Simulation summary

Calculations on Cu1 Rb1 Te1 (P63/mmc) with HSE06 yield a theoretical band-gap energy of 1.59 eV.
Calculations on Li1 Mo2 Ni7 (C2/m) with r2SCAN yield a cell volume per atom of 11.6 Å³/atom.
With our DFT code (PBEsol), we obtain for Si: silicon with 4 H added, structure fcde6e an E − E_initial of -2.85 eV.
With r²SCAN+rVV10, we obtain for CsCu2Cl3 (Cmcm) a total magnetic moment per atom of 0.00 Bohr magnetons per atom.
With r²SCAN+rVV10, we obtain for Cl2 S2 Ta1 (C2/m) a cell volume per atom of 21.5 Å³/atom.
With our DFT code (LDA), we obtain for the Pt–GaP(110) junction with its 1-plane ZnS interlayer terminated by H on the Pt side an electron Schottky barrier of 2.00 eV, a log10 of the gap-state density at midgap of 13.76 per eV and cm², an ideal work of separation of 2.02 J/m^2 and a S parameter for Fermi-level pinning of 0.21.
Calculations on La1 O7 Rb1 V2 (Amm2) with r2SCAN yield a total magnetic moment per atom of 0.00 Bohr magnetons per atom.
With r2SCAN, we obtain for Au3 Pd2 Sm1 (Imm2) a cell volume per atom of 18.7 Å³/atom.
With r2SCAN, we obtain for Rb2MoO4 (C2/m) a stabilization energy due to electron self-trapping of 0.93 eV, a depth of the electron polaron state below the conduction band minimum of 2.19 eV and a depth of the self-trapped electron level on Mo of 2.19 eV.
With r2SCAN, we obtain for Al4 Ga2 Pt3 (I4/mmm) a theoretical density of 8.93 g/cm^3, an energy relative to competing phases of 12 meV/atom, a cohesive energy of the solid of 4.98 eV atom⁻¹ and a DOS at the Fermi level of 0.37 per eV per atom.
Calculations on FeCo2Ni (Fm-3m) with r2SCAN yield a total magnetic moment per atom of 1.78 Bohr magnetons per atom.
With PBE, we obtain for thallium monotelluride (Fm-3m) a theoretical density of 8.22 g/cm^3, an energy relative to competing phases of 81 meV/atom, a cohesive energy of the solid of 2.37 eV atom⁻¹ and a DOS at the Fermi level of 0.58 per eV per atom. In experiments on TlTe (tetragonal, I4/mcm), the density is 8.42 g/cm³.
With r2SCAN, we obtain for B4 Mn1 Mo2 (Immm) a total magnetic moment per atom of 0.00 Bohr magnetons per atom.
Calculations on the (010) surface of BiHgO2Cl (Cmcm) with r²SCAN+rVV10 yield a semilocal IP of 6.51 eV and a semilocal EA of 5.66 eV.
Calculations on GaSb, doped with 10^19.3 cm⁻³ Zn, grown at 700 °C with anion share 0.6 and 10^−3 bar of hydrogen, annealed at 350 °C with VASP (PBEsol with hybrid band edges) yield a log₁₀ of the valence-band hole concentration in cm⁻³ of 19.30, a log₁₀ of the concentration of compensating charges in cm⁻³ of 15.99 and a supersaturation in energy terms of -0.530 eV.
With our DFT code (PBE, frozen lattice), we obtain for an atom of mercury dislodged from its site in a GaP lattice held at +1.5% strain an Ed of 9.16 eV, an electron threshold energy for knock-on displacement of 546 keV, a vacancy–interstitial pair formation energy of 7.57 eV and a barrier to recombination of 1.59 eV.
Calculations on Al2 Mg1 S2 Se2 (R-3m) with DD-RSH-CAM with spin-orbit coupling yield a theoretical band-gap energy of 2.09 eV.
With our DFT code (PBEsol), we obtain for MoS2: monolayer MoS2 with 1 Mo and 2 S removed, structure e1d464 an E − E_initial of -1.01 eV.
Calculations on Lu1 Pt2 Si2 (C2/m) with r2SCAN yield a theoretical density of 12.15 g/cm^3, a cohesive energy of the solid of 6.04 eV atom⁻¹ and a DOS at the Fermi level of 0.277 per eV per atom.
With PBE, we obtain for the (331) surface of YScAg2 (Fm-3m) an E_surf of 1.12 J/m^2.
With r²SCAN+rVV10, we obtain for Ac1 I1 Sn1 (P-3m1) a cell volume per atom of 39.8 Å³/atom.
With r2SCAN, we obtain for the (0001) face of S3 Sc1 Zr1 (P3m1) an E_surf of 0.04 J/m^2.
With r2SCAN, we obtain for the (010) face of Ba4 Rh5 Sc1 (Cmmm) an E_surf of 0.20 J/m^2.
Calculations on Cl1 O4 Pb1 Re1 (Pmn21) with HSE06+D3 yield a cell volume per atom of 16.9 Å³/atom. Experiment gives it a volume of 17.10 Å³/atom (173 K, diffraction).
Calculations on Al1 Na1 O6 Sr1 Te1 (F-43m) with HSE06 yield a theoretical minimum direct energy gap of 3.20 eV.
Calculations on LiTiON (P-3m1) with r²SCAN+rVV10 yield a theoretical density of 3.49 g/cm^3 and a cohesive energy of the solid of 5.52 eV atom⁻¹.
With r2SCAN, we obtain for a H_i center in Heusler Fe2VAl an interstitial hydrogen binding energy of -0.81 eV, a relaxation volume Ω_rel of an interstitial hydrogen atom of 4.3 Å³ and a H-induced change in net cell magnetic moment (one atom added) of 0.20 μB.
With r²SCAN+rVV10, we obtain for La3Pd4 (R-3) a cell volume per atom of 23.1 Å³/atom.
Calculations on GaAs (dopant: Be, doping density: 10^19.88/cm³, growth: 1000 °C at anion share 0.67) with VASP (PBEsol with hybrid band edges) (remark: in holes, at the solubility limit) yield a log10 doping limit (cm⁻³) of 20.36.
With r2SCAN, we obtain for PuMgNi (Cmcm) (remark: the magnetic order is undecided) a total magnetic moment per atom of 1.78 Bohr magnetons per atom.
With r²SCAN+rVV10, we obtain for lithium potassium tungstate (P63) a cell volume per atom of 16.9 Å³/atom.
Calculations on Ga3InAs4 strained by +0% and capped with GaInP2, cation layer first with PBEsol yield a magnitude of the lattice strain in the barrier layer of 1.92 %.